Computed values

Within r2SCAN+rVV10, a Cd-for-In substitution in Mg2AgInTe4 (space group I-42m) (substitution level 1/5) is found to have a calculated widest gap near the Fermi level of 1.630 eV and a calculated gap between filled and empty levels of 0.000 eV. TiS3 (space group P21/m) was studied in DD-r2SCANH, where its calculated widest gap near the Fermi level equals 1.071 eV and its calculated gap between filled and empty levels equals 1.071 eV. Measurements on it find a band gap of 1.3 eV. Ge2As2Te5 (space group P-3m1) was studied in DFT-HSE06, where its calculated widest gap near the Fermi level equals 0.494 eV and its calculated gap between filled and empty levels equals 0.494 eV. Within optB88-vdW, Co substituting for Os in Li4OsH6 (space group R-3c) (1 in 4) is found to have a calculated widest gap near the Fermi level of 1.842 eV and a calculated gap between filled and empty levels of 0.000 eV. A neutral Ga-on-In antisite (site 4 of 4) in In4GaAl3N8 (space group Pm) (32-atom cell) was studied in HISS, where its calculated widest gap near the Fermi level equals 2.937 eV and its calculated gap between filled and empty levels equals 2.937 eV. Within HISS, VOF (space group Pnma) is found to have a calculated widest gap near the Fermi level of 4.505 eV, a calculated gap between filled and empty levels of 4.505 eV and a largest spin moment on one atom of 1.702 μB. Within DD-r2SCANH, Ni substituting for Ga in wolframite-type GaTaO4 (space group P2/c) (12.5% Ni) (remark: doubtful) is found to have a calculated widest gap near the Fermi level of 2.827 eV. Experiment gives undoped GaTaO4 (P2/c) a band gap of 4.61 eV (powder, diffuse reflectance). Na4AgI5 (space group R-3m) was studied in DFT-PBEsol, where its calculated widest gap near the Fermi level equals 2.493 eV and its calculated gap between filled and empty levels equals 2.493 eV.